When orthorhombic NiTaTe5 (Cmcm) is calculated with r²SCAN+rVV10, the volume is 26.7 Å³ per atom.

We ran r²SCAN+rVV10 on triclinic (SOCl2)(PO2Cl3) (P1) and found that its volume is 22.3 Å³ per atom.

We ran r2SCAN on NaLi2In3Sn3 (Imm2) and found that its volume is 26.4 Å³ per atom.

When orthorhombic NaOCN (Fdd2) is calculated with PBE, the volume is 17.4 Å³ per atom.

We ran r2SCAN on cubic Rb2CaFe(CN)6 (Fm-3m) and found that its volume is 20.0 Å³ per atom.

We ran r2SCAN on LiHoF4 (I41/a) and found that its volume is 11.7 Å³ per atom.

We ran r²SCAN+rVV10 on orthorhombic Tl2Be3S4 (C222) and found that its volume is 18.9 Å³ per atom.

When tetragonal NbOCl3 (P4_2nm) is calculated with r²SCAN+D4, the volume is 23.5 Å³ per atom. When NbOCl3 (P-421m) is measured, the volume is 23.43 Å³/atom (diffraction).